DFT results

We ran rVV10 on Sn$_{2}$Hg$_{6}$Se$_{5}$Te$_{3}$ [Pm] and found that its density is 8.357 g/cm³, its mean distance to the nearest neighbour is 2.909 Å, its lattice constant a is 8.595 Å, its lattice constant b is 4.284 Å, its lattice constant c is 11.97 Å and its β of the conventional cell is 90.17 °. We ran PBE on Ba$_{2}$ZrPbO$_{6}$ [P4/mmm] (-1% isotropic strain within the (110) plane) and found that its mean electron mass is 0.30 m_e. We ran PBE on LaMn9Si2 [I41/amd] and found that its lattice constant a is 9.935 Å and its lattice constant c is 6.348 Å. When Be$_{12}$V [I4/mmm] is calculated with revTPSS, the density of states within about 0.4 eV of the Fermi level is 0.216 states/eV per atom, the spin polarisation near the Fermi level is -1.99 % and the largest spin moment on one atom is 0.437 μB. When CdZn$_{2}$In$_{2}$O$_{6}$ [R3m] is calculated with SevenNet-0 (machine-learned potential), the shear modulus (Hill average) is 34.87 GPa, the Young's modulus (Hill average) is 95.82 GPa, the elastic constant C11 is 185.5 GPa, the elastic constant C12 is 123.0 GPa, the elastic constant C13 is 84.97 GPa and the elastic constant C33 is 189.1 GPa. We ran PBE on a two-dimensional (2D) nanosheet of ordered GaSe$_{0.5}$S$_{0.5}$ (ε = +2% along the shortest lattice translation, zero transverse strain) (remark: doubtful) and found that its ionization energy is 5.9 eV. We ran PBEsol on LaLi$_{2}$ScO$_{4}$ [C2/m] (external pressure of 10 GPa) and found that its volume is 11 Å³/atom. When TaNbSe$_{5}$ [Pmn2$_{1}$] is calculated with RPBE (remark: doubtful: it includes the strain energy of another functional's geometry), the energy of formation is -0.5 eV/atom. When LiLa$_{4}$CuO$_{8}$ [Cmmm] (+0.8% strain applied along the [100] axis) is calculated with LDA, the energy relative to the unstrained cell is 0.400 meV/atom and the uniaxial stress, positive in tension is 1.461 GPa. We ran PBEsol on MnSnNSb [P3m1] and found that its net moment is 0.7 μB/atom. When LiZnPS4 [I-4] (at 1 GPa) is calculated with r2SCAN, the volume is 21 Å³/atom. As measured, LiZnPS4 (I-4) at ambient pressure has a volume of 20.96 Å³/atom (diffraction). When ordered Zr$_{0.5}$Ti$_{0.5}$Si [Pmc2$_{1}$] ([001] axis strained by +1%, remaining dimensions unchanged) is calculated with PBEsol, the mean distance to the nearest neighbour is 2.534 Å, the shortest distance from Si to its first shell of neighbours is 2.424 Å and the longest distance from Si to its first shell of neighbours is 2.870 Å.